First-principles data

formula & symmetry & case & experiment & functional & atomic volume [A^3/atom] \\
\hline
Hf$_2$ZrNb$_2$N$_5$ & R3m & - & - & PET-OMAD-S (machine-learned potential) & 11.1 \\
Hf$_2$Ti$_2$C$_3$N & R$\bar{3}$m & [0001] axis strained uniaxially by +1.5% & - & PET-OMAD-S (machine-learned potential) & 11.0 \\
CdSn3O4 & Pmm2 & at 3 GPa & - & PBE+D3(BJ) & 16.0 \\
SrAl$_2$PbO$_6$ & R32 & - & - & DFT-PBE & 11.0 \\
cubic perovskite BaMoO$_3$ & - & under an applied pressure of 10 GPa & - & DFT-PBE & 12.7 \\
ZrTi6N7 & C2/m & -0.8% biaxial strain in the (001) plane & - & GFN1-xTB (tight binding) & 9.2 \\
TaMo$_5$ & Cmmm & (001)-plane biaxial strain: +1% & - & MACE-MPA-0 (machine-learned potential) & 16.3 \\
B$_2$NAs & P$\bar{6}$m2 & - & - & DFT (LDA) & 12.7 \\
zincblende zinc sulphide & F$\bar{4}$3m & - & volume 19.78 Å³/atom (diffraction) & DFT-PBEsol & 19.2 \\
TiZr$_2$Zn & R$\bar{3}$m & - & - & SevenNet-l3i5 (machine-learned potential) & 19.8 \\
chalcopyrite AGSe & - & (001)-plane biaxial strain: -3.6% & unstrained AgGaSe2 (I-42d): volume 24.26 Å³/atom (diffraction) & DFT (LDA) & 23.6 \\
Li3Ni4NbO8 & C2/m & no spin & - & DFT-PBE & 9.7 \\